1. ordered Sb₂Se₁.₅Te₁.₅, 2D slab: SCAN (remark: doubtful) valence band maximum below the vacuum level 5.07 eV
2. wurtzite GaAs [P6₃mc, no. 186], (11-20)-oriented surface, film 6.1 angstroms in thickness: HSE06@PBE valence band maximum below the vacuum level 5.69 eV [lab value: GaAs (F-43m): ionisation energy = 5.47 eV (vacuum-cleaved surface)]
3. Ge1 Si4 Sn1 [P3m1, no. 156], (11-20)-oriented surface, 4.0 Å film with H-terminated surfaces: DFT-PBE valence band maximum below the vacuum level 5.08 eV
4. Ge5 Si1 [Imm2, no. 44], (010)-oriented surface, 6.1 Å film with H-terminated surfaces: DFT-PBE valence band maximum below the vacuum level 4.75 eV
5. beta-InSe [P63/mmc], sheet, 2 layers: PBE+D3(BJ) valence band maximum below the vacuum level 5.67 eV
6. Cl1 Cr1 O1, 2D slab: vdW-DF-C09 valence band maximum below the vacuum level 5.45 eV
7. rhombohedral WS₂, 2D slab, thickness of 4 layers: DFT (LDA) (remark: doubtful) valence band maximum below the vacuum level 5.15 eV [lab value: WS2 (R3m): ionisation energy = 5.74 eV (film, 1 layer)]
8. scheelite-type LuVO₄ [I4₁/a, no. 88], (001)-oriented surface, film 11.0 angstroms in thickness: DFT (r2SCAN) valence band maximum below the vacuum level 7.75 eV
9. O1 Pb1, 2D slab: DFT-PBEsol valence band maximum below the vacuum level 4.69 eV
10. Li2PtF6 [P42/mnm], (001) surface, 18.3 Å film: DFT-PBEsol valence band maximum below the vacuum level 6.93 eV
11. rock-salt SnSe [Fm-3m], (001) surface, 12.0 Å film: DFT (r2SCAN) valence band maximum below the vacuum level 4.28 eV [lab value: SnSe (orthorhombic (GeS-type, Pnma)): ionisation energy = 4.92 eV ((100) face, XPS secondary cut-off)]
12. ordered Sn₀.₅Si₀.₅O₂ [P-42₁m, no. 113], (100)-oriented surface, film 6.8 angstroms in thickness: DFT (r2SCAN) valence band maximum below the vacuum level 8.02 eV
13. Ga1 N3 Sr3 [P6₃/m, no. 176], (0001)-oriented surface, film 5.4 angstroms in thickness: DFT-PBE valence band maximum below the vacuum level 3.27 eV
14. B2 CsCl, (110)-oriented surface, film 8.4 angstroms in thickness: DFT (LDA) valence band maximum below the vacuum level 5.65 eV [lab value: CsCl (Pm-3m): ionisation energy = 7.71 eV (photoelectric threshold)]
15. wurtzite AlP, (10-10)-oriented surface, film 6.7 angstroms in thickness: HSE06@PBE valence band maximum below the vacuum level 6.24 eV
16. ordered Hf₀.₅Zr₀.₅S₂ [C2/m, no. 12], 2D slab, thickness of 2 layers: HSE06@PBE valence band maximum below the vacuum level 6.88 eV
17. Mg1 O6 V2 [C2/m, no. 12], (010)-oriented surface, film 6.9 angstroms in thickness: DFT-PBEsol valence band maximum below the vacuum level 7.59 eV
18. Hf1 O4 Si1 [Cmmm, no. 65], (010)-oriented surface, film 6.5 angstroms in thickness: revPBE valence band maximum below the vacuum level 7.19 eV
19. wurtzite CuCl, (10-10)-oriented surface, film 9.9 angstroms in thickness: DFT-PBEsol (remark: doubtful: the cells may differ in a second way, such as a distortion that only some of them made, so their differences needn't come from the stated change) valence band maximum below the vacuum level 5.50 eV
20. ordered Sn₀.₅Ge₀.₅Se [P2₁/m, no. 11], 2D slab, thickness of 2 layers: SCAN valence band maximum below the vacuum level 4.86 eV
21. Al1 N3 Sc2 [Cmcm, no. 63], (001)-oriented surface, film 8.7 angstroms in thickness: hybrid DFT (HSE06) valence band maximum below the vacuum level 4.13 eV
22. Ga1 Te1, 2D slab: HSE06@PBE valence band maximum below the vacuum level 5.36 eV
23. ordered Cd₀.₂₅Zn₀.₇₅O [P3m1, no. 156], (11-20)-oriented surface, film 8.4 angstroms in thickness: DFT (LDA) valence band maximum below the vacuum level 6.26 eV
24. cubic AlSb, (110)-oriented surface, film 10.9 angstroms in thickness: HSE06+D3(BJ) valence band maximum below the vacuum level 5.27 eV [lab value: ionisation energy = 5.22 eV (single crystal, (110) face, 2e+17 carriers per cm³, 300 K, p-type, photoemission threshold)]
25. HfSeS, sheet: HSE03 valence band maximum below the vacuum level 6.25 eV
26. Br2 Cu1 Li1 [Pmn2₁, no. 31], (100)-oriented surface, film 4.0 angstroms in thickness: DFT-PBEsol valence band maximum below the vacuum level 5.37 eV
27. K2NiF4-type Ba₂ZrS₄, (100)-oriented surface, film 12.3 angstroms in thickness: DFT (LDA) valence band maximum below the vacuum level 4.73 eV
28. As3 Ga1 In2, slab model of the (11-20) surface, ~11 Å slab cut parallel to {110} of the cubic parent structure, with Sb occupying the outermost As sites: optB86b-vdW valence band maximum below the vacuum level 4.82 eV
29. Hg3 S2 Te1 [P3m1, no. 156], (11-20)-oriented surface, film 6.6 angstroms in thickness: DFT (r2SCAN) valence band maximum below the vacuum level 5.53 eV
30. Bi2 S3 Sb2 Te3, 2D slab: hybrid DFT (HSE06) valence band maximum below the vacuum level 5.72 eV
31. Pt1 Se4 Sn1 [P2/m, no. 10], 2D slab, 1L: WC valence band maximum below the vacuum level 5.44 eV
32. Sb2 Se5 Sn2 [Cm, no. 8], (010)-oriented surface, film 5.9 angstroms in thickness: WC valence band maximum below the vacuum level 4.72 eV